Q: What does r²SCAN shifted to the HSE06 gap + SOC give for Bi3 Ga1 Se6 in Cmc21?
A: The n_∞ is 4.05, the ion-clamped dielectric constant is 16.4, the refractive index n (λ = 589 nm) is 4.40, the double refraction at long wavelengths is 0.238, the refractive-index anisotropy at 589 nm is 0.168 and the energy at which direct absorption first reaches 1 per micrometre is 1.22 eV.

Task: estimate the r²SCAN result for ScZn2Ga in Cmcm.
Answer: real part of the dielectric constant at a wavelength of 633 nm -2.0 and optical dielectric constant (imaginary part, 633 nm) 21

Task: estimate the r²SCAN result for Li2Ag2Au2InAl in P-4m2.
Answer: indium 5p occupation number per atom 2.7, occupied In 5p band center relative to the Fermi level -2.99 eV, aluminum 3p occupation number per atom 2.7 and occupied Al 3p band center relative to the Fermi level -3.51 eV

Q: What does r²SCAN give for Cu1 In1 Pt1 Y1 in F-43m?
A: The imaginary part of the interband dielectric function at 0.5 eV is 49, the imaginary part of the interband dielectric function at 0.75 eV is 33, the imaginary part of the interband dielectric function at 1 eV is 47, the imaginary part of the interband dielectric function at 1.25 eV is 29, the imaginary part of the interband dielectric function at 1.5 eV is 18 and the imaginary part of the interband dielectric function at 2 eV is 8.2.

Task: estimate the r²SCAN+rVV10 result for ytterbium(II) bromide in Pnnm.
Answer: c-axis hole mass m_h,c 40 m0 and m_h* along b 50 m0

Task: estimate the r²SCAN result for Mo6 Si1 Zn1 in Pm-3.
Answer: volume-specific absorption cross-section σ_abs/V of a small sphere in H₂O (400–700 nm) 8.5 μm²/μm³ and volume-specific absorption cross-section σ_abs/V of a small sphere in H₂O (700–1350 nm) 3.4 μm²/μm³

Q: What does r²SCAN give for Rh7 Sn2 Sr3 in R-3m?
A: The density of states at the Fermi energy including spin-orbit interaction is 0.82 per eV per atom.

Q: What does r²SCAN shifted to the HSE06 gap give for AgReF6 in R-3?
A: The computed absorption onset energy minus bandgap is 0.11 eV, the energy at which direct absorption first reaches 10 per micrometre is 1.93 eV, the absorption coefficient at 589 nm from direct transitions is 9.9 per μm and the maximum theoretical PV efficiency for a 0.5-micrometer-thick absorber (direct absorption only) is 17.2 %.

Task: estimate the r²SCAN result for Au1 Pd7 in Fm-3m.
Answer: bulk elastic modulus 179 GPa

Task: estimate the r²SCAN+rVV10 result for Ga5As3Se3 in Pmm2.
Answer: elastic constant C44 35.7 GPa, elastic constant C55 43.9 GPa and elastic constant C66 15.3 GPa

Task: estimate the r²SCAN result for Ge5 S1 Se4 in C2/m.
Answer: principal EFG component V_zz at the S site -0.91 ×10²¹ V/m², size of the S NMR quadrupolar coupling C_Q 1.52 MHz and highest zero-field quadrupole resonance frequency of the S nuclei 0.785 MHz

Task: estimate the r²SCAN result for HfTi3Bi2As2 in P3m1.
Answer: imaginary part of the interband dielectric function at 3 eV 17 and imaginary part of the interband dielectric function at 5 eV 9.6

Q: What does r²SCAN+rVV10 give for Er6 Mn1 Te2 in P-62m?
A: The worst-axis resistivity scaling figure of merit ρ_0 × λ is 61.5 ×10⁻¹⁶ Ω m² and the current spin polarization is -27 %.

Task: estimate the r²SCAN result for Cu2TiAl in Fm-3m.
Answer: unscreened free-electron (Drude) plasma energy 4.84 eV, energy of the lowest-lying plasmon 15.44 eV, threshold photon energy ħω_ib for interband absorption 0.33 eV, α_s (opaque sample) 51 %, daylight transmission at 10 nm thickness 40 % and absorptive part ε_2 of the interband dielectric function averaged from 800 to 2500 nm 17

Task: estimate the r²SCAN result for Fe1 Ni2 in Pnma.
Answer: net spin moment 1.5 Bohr magnetons per atom
Measurements on Fe1 Ni2 (alloy, Fm-3m) find a saturation moment per atom of 1.444 μB (2 K, SQUID).

Task: estimate the r²SCAN+U result for Li5FeBr8 in Cmmm.
Answer: hole effective mass along the a axis 2.1 m0, c-axis hole mass m_h,c 3.1 m0 and m_h* along b 6.5 m0

Task: estimate the r²SCAN+rVV10 result for As2 Au3 Na2 Rb1 in R-3m.
Answer: conduction-band density-of-states effective mass 0.87 m0, effective density of states for electrons at T = 300 K 2.1e+19 cm⁻³, energy difference between the first and second conduction bands 0.90 eV, effective mass of holes 0.28 m0, hole density-of-states effective mass 0.54 m0 and VB effective density of states at 300 K 1e+19 cm⁻³

Task: estimate the r²SCAN result for B33 ZrAl.
Answer: size of the Al NMR quadrupolar coupling C_Q 7.30 MHz and highest zero-field quadrupole resonance frequency of the Al nuclei 2.16 MHz

Task: estimate the r²SCAN result for TiCo6Al in P4/mmm.
Answer: average QTAIM atomic volume of Ti 8.9 Å^3, average QTAIM atomic volume of Co 13.0 Å^3 and average QTAIM atomic volume of Al 5.4 Å^3

Task: estimate the r²SCAN+U result for Al2 Cr1 Li3 O6 in C2/m.
Answer: θ_CW -12 K

Q: What does r²SCAN give for Al4 Au3 Sb1 Sr2 in P-4m2?
A: The worst-axis resistivity scaling figure of merit ρ_0 × λ is 46.1 ×10⁻¹⁶ Ω m².

Q: What does r²SCAN give for Ca2 Ga2 In1 Rh5 in P4/mbm?
A: The 3d-projected local density of states at the Fermi level per eV per calcium atom is 0.16, the 4d-projected local density of states at the Fermi level per eV per rhodium atom is 0.43, the 5s-projected local density of states at the Fermi level per eV per indium atom is 0.015, the 5p-projected local density of states at the Fermi level per eV per indium atom is 0.34, the 4s-projected local density of states at the Fermi level per eV per gallium atom is 0.017 and the 4p-projected local density of states at the Fermi level per eV per gallium atom is 0.28.

Q: What does r²SCAN give for Ba2 Mg1 Sn7 in P-4m2?
A: The worst-axis resistivity scaling figure of merit ρ_0 × λ is 49.7 ×10⁻¹⁶ Ω m².

Task: estimate the r²SCAN shifted to the HSE06 gap result for Ca1 O8 Sr2 V2 in R-3m.
Answer: ordinary refractive index at 589 nm 1.99 and refractive index along the c axis at 589 nm 2.02